Computed values

formula & symmetry & system & theory & mean atomic volume [Å3/atom] & lab value \\
\hline
BaSi2 & P6/mmm & - & r²SCAN & 25.0 & volume 26.87 Å³/atom (diffraction) \\
geikielite (magnesium metatitanate) & - & - & PBE & 10.5 & volume 10.26 Å³/atom (diffraction) \\
Ni6Ag2BiSb & Pmm2 & - & r²SCAN & 15.4 & - \\
monoclinic CdMnSe$_2$ & Pm, No. 6 & +2% biaxial strain in the (100) plane & PET-OMat-S (machine-learned potential) & 28.4 & - \\
RbO4Cl & F-43m & - & PBE+D3(BJ) & 18.9 & volume 18.65 Å³/atom (diffraction) \\
orthorhombic ReCoP & Pnma, No. 62 & - & PBE & 11.9 & - \\
triclinic NaH$_2$As$_3$O$_9$ & P$\bar{1}$, No. 2 & -1% biaxial strain in the (001) plane & SevenNet-l3i5+D3(BJ) (machine-learned potential) & 11.6 & unstrained NaH2As3O9 (P-1): volume 11.56 Å³/atom (diffraction) \\
hexagonal zinc(II) sulfide (ZnS) & P6$_3$/mmc, No. 194 & - & PBEsol & 16.0 & ZnS (16-layer polytype, P63mc): volume 19.78 Å³/atom (diffraction) \\